Simulation summary

With GGA-PBE, we obtain for a N dopant on an O site (5-fold site) in calcium manganese oxide (CaMnO₃) (Pnma, no. 62) (8.33% N doping) (remark: not the ground state) a unit cell dimension a of 5.390 angstrom, a cell length b of 7.479 angstrom, a length of lattice vector c of 5.326 angstrom, an average nearest-neighbor distance at the 2-coordinate dopant site of 1.824 angstrom and a relative change in volume per atom of 1.007 %.

Calculations on a diamond cubic elemental silicon(111) slab (d_slab = 9.4 Å, hydrogen termination) with HSE06@PBE yield a calculated smallest direct gap of 2.527 eV. Experimentally, bulk Si (Fd-3m) has a smallest direct gap of 3.48 eV.

With PBE+D3(BJ), we obtain for 2H-niobium(IV) sulfide a N(E) within ~0.2 eV of EF of 0.870 states/eV per atom.

Calculations on B27 titanium monosilicide with r²SCAN yield a unit cell dimension a of 6.509 angstrom, a cell length b of 3.634 angstrom, a length of lattice vector c of 4.991 angstrom, a density ρ of 4.273 g cm⁻³, a mean nearest-neighbor separation of 2.477 angstrom and a shortest nearest-neighbor distance of 2.390 angstrom. When it is measured, a = 6.55, b = 3.64, c = 4.99 Å (published cell of synthetic TiSi, on the paper's own axes) and the density is 4.34 g/cm³ (orthorhombic, printed as specific gravity).

Calculations on a two-dimensional crystal of GST-124 (GeSb₂Te₄) with GGA-PBE (remark: doubtful) yield an E_vac − E_VBM of 5.13 eV.

Calculations on the (100) surface of Al5P2As3 (Imm2) (5.9 Å film) with PBE+D4 yield a conduction band minimum below the vacuum level of 5.25 eV.

With HSE06@PBE, we obtain for a (001)-oriented surface of stannic sulfide (SnS₂) (Fd3̄m, no. 227) (t_film = 5.3 Å) a calculated VBM–CBM gap of 2.22 eV. Measurements on bulk SnS2 (2H polytype, hexagonal layered, P-3m1) find a band gap of 2.48 eV (single crystal, 0 K, FTIR optical absorption).

With PET-OMat-S (machine-learned potential), we obtain for the (100) surface of SiGe (Pmma) (5.9 Å film, hydrogen-capped) an E_surf with the bulk solid and H₂ molecules as reference states of 0.152 J/m2.

With GGA-PBEsol, we obtain for a neutral Zn vacancy in ZnSiN2 (R3m) (28-atom cell) an average outward displacement of the defect's nearest neighbors of -0.034 angstrom and a maximum host-atom displacement of 0.096 angstrom.

With GGA-PBE, we obtain for α-cristobalite germanium(IV) oxide (P4₁2₁2, no. 92) an average volume per atom of 15.8 Å³/atom. As measured, GeO2 (P42/mnm) has a volume of 9.26 Å³/atom (diffraction).

Calculations on a two-dimensional crystal of BiSrTe₂F with GGA-PBEsol yield a unit cell dimension a of 4.287 angstrom.

Calculations on dipotassium nickel tetrafluoride (K₂NiF₄) (I4/mmm, no. 139) with GGA-PBEsol yield a max. atomic spin moment ms of 1.537 μB. Experimentally, it has an ordered moment of 2 μB (K2NiF4 type, for Ni).

With GGA-PBEsol, we obtain for caesium silver antimony iodide (Cs₂AgSbI₆) (P4/mmm, no. 123) a calculated VBM–CBM gap of 0.00 eV.

Calculations on a CdI2-type nickel ditelluride(112̄0) slab (t_film = 5.8 Å) with SevenNet-0 (machine-learned potential) yield a surface formation energy of 0.39 J/m2.

With GGA-PBE, we obtain for ZnCdO2 (P-4m2) a Debye temperature ΘD from the average sound velocity of 288.6 K.

Calculations on ScYN₂ (C2/m, no. 12) with MACE-MPA-0 (machine-learned potential) yield a ΔHf of -1.80 eV per atom.

Calculations on a (100)-oriented surface of lanthanum orthotantalate (LaTaO₄) (I4̄m2, no. 119) (t_film = 6.0 Å) with GGA-PBEsol yield a surface formation energy of 0.70 J/m2.

With GGA-PBE, we obtain for a Ge₅Si₃C₂(010) slab (Cm, no. 8) (t_film = 7.3 Å) a mean nearest-neighbor separation of 2.118 angstrom, a height difference between the highest and lowest nuclei in the film of 7.154 angstrom and a shortest nearest-neighbor distance of 1.829 angstrom.

Calculations on a MoNaO₂(112̄0) slab (R3̄m, no. 166) (t_film = 5.6 Å) with r²SCAN yield a conduction band minimum below the vacuum level of 1.96 eV.

With GGA-PBE, we obtain for Sn substituting for Ti (next to 2 C and 4 N) in Ti5CN4 (I4/m) (1 in 15) a substitution energy of 6.55 eV.

Calculations on a two-dimensional crystal of SnMgGe₄O₆ with GGA-PBEsol (remark: doubtful) yield an E_vac − E_VBM of 5.34 eV.

With GGA-PBE, we obtain for the (11-20) surface of Cd2ZnSTe2 (P3m1) (4.3 Å film) an E_vac − E_VBM of 5.48 eV.

Calculations on a WTaSi₄(100) slab (C2/m, no. 12) (t_film = 8.0 Å) with MACE-MPA-0 (machine-learned potential) yield a surface formation energy of 1.97 J/m2.

With PBE+D4, we obtain for a zinc-blende aluminium arsenide(110) slab (F4̄3m, no. 216) (t_film = 4.1 Å) an E_vac − E_VBM of 5.77 eV. Measurements on AlAs (F-43m) find an ionisation energy of 6 eV.

With GGA-PBEsol, we obtain for GaAlO₃ (R3̄, no. 148) an average volume per atom of 9.1 Å³/atom.

With PET-OMat-S (machine-learned potential), we obtain for the (100) surface of TiO2(B) (C2/m) (5.8 Å film) a surface formation energy of 0.38 J/m2. In the lab, TiO2 (rutile, P42/mnm) shows a mean surface energy of 2.2 J/m² (calorimetry).

Calculations on the (001) surface of MoRuNi (C2/m) (12.0 Å film) with WC (remark: doubtful: it includes the strain energy of another functional's geometry) yield a surface formation energy of 3.26 J/m2.

With GGA-PBE, we obtain for a neutral Ge vacancy (site 1 of 5) in Ge5SnN8 (Pm) (28-atom cell) a calculated width of the largest electronic gap close to EF of 0.613 eV and a calculated gap between the highest occupied and lowest unoccupied levels of 0.000 eV.

With SCAN, we obtain for Nb₂TaTi₃C₆ (P2/m, no. 10) (remark: doubtful: it includes the strain energy of another functional's geometry) an alloy formation enthalpy from the P2/m parent compounds TiTaC₂ and TiNbC₂ of 0.291 meV/atom.

With AM05, we obtain for a CoFe₄(001) slab (I4/mmm, no. 139) (t_film = 14.3 Å) (remark: doubtful: it includes the strain energy of another functional's geometry) a surface formation energy of 3.28 J/m2.

With GGA-PBE, we obtain for an Al₂PAs(112̄0) slab (P3m1, no. 156) (t_film = 6.0 Å) a mean nearest-neighbor separation of 2.375 angstrom, a height difference between the highest and lowest nuclei in the film of 4.494 angstrom and a shortest nearest-neighbor distance of 2.321 angstrom.

Calculations on a Sr dopant on a Sc site in double perovskite NbScBa₂O₆ (on 1 of 4 sublattice sites) with r²SCAN yield a total spin magnetic moment of the cell of 1 μB and a max. atomic spin moment ms of 0.178 μB.